First-principles data

At the r2SCAN+D4 level, CuHgSCl in #26 shows a smallest energy separation to the next band among states near the valence band maximum of 0.00 eV, a hole effective mass in the lightest direction of 0.44 mₑ, a maximum eigenvalue of the hole effective-mass tensor of 42.11 mₑ, a splitting between the top two valence bands at the VBM of 0.03 eV, a valence-band effective mass ratio of the heaviest to the lightest in-plane direction of 11.4 and a lightest in-plane hole effective mass of 0.44 mₑ.

At the HSE06 level, NaGeTaO5 in #15 shows a ΔHf of -2.38 eV per atom.

According to r²SCAN, BaCd2Sb2 in #164 has a ΔHf of -0.70 eV per atom.

According to HSE06, RbAgZnSb4 in #22 has a calculated band gap of 0.00 eV.

At the r²SCAN level, Sc2Ni3Si in #194 shows a volume per atom of 13.6 Å³/atom.

According to r²SCAN, Hf2CoGa8 in #123 has a spin polarization of the current (negative for minority spin) of 0.0 %, a lowest Drude plasma frequency in any crystal direction of 3.20 eV, a maximum directional plasma frequency ωp,max of 5.98 eV, a product of bulk resistivity and electron mean free path of 13.3 10⁻¹⁶ Ω m², a ρλ product along the best axis of 10.5 10⁻¹⁶ Ω m² and a resistivity scaling figure of merit ρ0 × λ (worst axis) of 28.7 10⁻¹⁶ Ω m².

At the r2SCAN+rVV10 level, Pt2GeSiSe2 in #146 shows a conduction-band density of states effective mass of 1.27 mₑ, a lightest principal electron mass of 0.38 mₑ, a m*e along the heaviest axis of 0.50 mₑ, a splitting between the lowest and next conduction bands at the conduction band minimum of 0.22 eV, a valence-band DOS effective mass of 1.55 mₑ and a hole effective mass in the lightest direction of 0.31 mₑ.

At the r2SCAN+rVV10 level, PbZnF6 in R-3 shows a net spin moment of 0.00 μB/atom.

At the r²SCAN level, Sr2SnO4 in Cmce shows a maximum eigenvalue of the hole effective-mass tensor of 9.59 mₑ, a splitting between the top two valence bands at the VBM of 0.19 eV, a closest approach in energy of the next band to the lowest conduction band in the vicinity of the CBM of 2.09 eV and a smallest energy separation to the next band among states near the valence band maximum of 0.00 eV.

At the r²SCAN level, ScOF in #29 shows a net spin moment of 0.00 μB/atom.

At the PBEsol with the coupling to phonons level, Sc3GaO in #221 shows a Sommerfeld coefficient of 9.08 mJ/(mol K²).

According to r²SCAN, AgCd4P3 in P4/mmm has a ΔHf of -0.02 eV per atom.

According to r²SCAN, 2H-GaS has a density of 3.75 g/cm3, a decomposition energy (negative if stable) of -94 meV per atom and a cohesive energy of 3.67 eV per atom. When it is measured, the density is 3.86 g/cm³ (hexagonal (lamellar)).

At the GW (G0W0 from r2SCAN) level, Nowotny–Juza LiZnN (start: r²SCAN) shows a calculated band gap of 1.92 eV. When it is measured, the band gap is 1.98 eV (photoacoustic spectroscopy).

According to the Wannier-Mott model (on r2SCAN's masses and permittivity), defect chalcopyrite HgGa2Te4 has an exciton radius in the hydrogenic Wannier-Mott model of 68.1 angstrom and an excitonic binding energy EB from the Mott–Wannier model of 0.011 eV.

According to r²SCAN, BeMn2Si2O7 in #113 has a volume per atom of 10.5 Å³/atom.

According to the Bethe-Salpeter equation (on r2SCAN's bands), CaAl4O7 in #15 (gap: G0W0) has a BSE binding energy of the lowest singlet exciton of 0.696 eV, an E(first bright exciton) − E(S1) of 0.000 meV, a splitting between the lowest singlet and the first non-dark singlet of 0.000 meV, a total oscillator strength of the lowest bright exciton of 0.35 per nm³, an oscillator strength of the first bright exciton along its strongest polarization direction of 1.0 per nm³ and an E(S1) − E(T1) of 52.4 meV.

According to optB86b-vdW, Ta2TcSbS6 in #12 has a volume per atom of 20.1 Å³/atom.

At the r²SCAN level, CaYAlO4 in #63 shows a density of 4.67 g/cm3, a decomposition energy (negative if stable) of 27 meV per atom and a cohesive energy of 6.51 eV per atom.

At the DD-r2SCANH with spin-orbit coupling level, BaSrNH in #156 shows a calculated band gap of 3.14 eV.

According to r2SCAN+rVV10, Li4CdO3 in #119 has a ΔHf of -1.80 eV per atom.

According to HSE06, Li2AuSb in #216 has a calculated band gap of 0.00 eV.

According to r²SCAN, Hf2CuAl5 in #123 has a r2SCAN electron-phonon resistivity at room temperature in the lowest-resistivity direction of 7.99 micro-ohm cm, a resistivity anisotropy ρ_max/ρ_min (r2SCAN) of 1.24, a r2SCAN electron-phonon resistivity at 77 K in the Ziman approximation of 1.16 micro-ohm cm, a phonon-limited temperature coefficient of resistivity α (r2SCAN, 300 K) of 0.384 % per K, an electron transport lifetime τtr at room temperature (Drude model, r2SCAN) of 18.6 fs and a ħω_p (r²SCAN) of 5.36 eV.

At the PBEsol level, Ca4Al4Si4H3 in #156 shows a net spin moment of 0.00 μB/atom.

At the HSE06 level, AlOBr in P21/c shows a calculated band gap of 4.81 eV.

At the r²SCAN level, SrSiN2 in #33 shows a ΔHf of -1.32 eV per atom.

According to r2SCAN with independent particles and r2SCAN's gap, Ba2SiH6 in #156 has an IPA optical dielectric constant of 4.49 and a spread of the absorption onset energy E_onset between polarisations of 0.42 eV.

At the an independent-particle absorption spectrum (r2SCAN+rVV10, shifted to HSE06's gap) level, InNbCl6 in #149 shows a birefringence (λ = 589 nm) of 1.882, a refractive index at 589 nm of 0.36 and a calculated energy of the absorption threshold above the fundamental gap of 0.00 eV.

According to r²SCAN, Hf2IrCuSn2 in #122 has a density of 11.58 g/cm3, a decomposition energy (negative if stable) of -103 meV per atom and a cohesive energy of 5.70 eV per atom.

At the PBEsol level, Zr6CoBi2 in P-62m shows a phonon contribution to the resistivity at room temperature along the best-conducting axis of 29.85 micro-ohm cm, a ratio of the resistivity along the least conductive direction to that along the most conductive of 4.68, a resistivity due to phonon scattering at 77 K, calculated with Ziman's formula of 11.19 micro-ohm cm, a phonon-limited (1/ρ)(dρ/dT) at room temperature of 0.35 % per K, a τ_Drude(300 K) of 8.2 fs and a plasma frequency (PBEsol) of 3.08 eV.

At the r2SCAN+rVV10 level, KVO3·H2O in #1 shows a calculated band gap of 3.22 eV.

According to r2SCAN+rVV10, In3TaSe2 in #187 has a ΔHf of -0.48 eV per atom.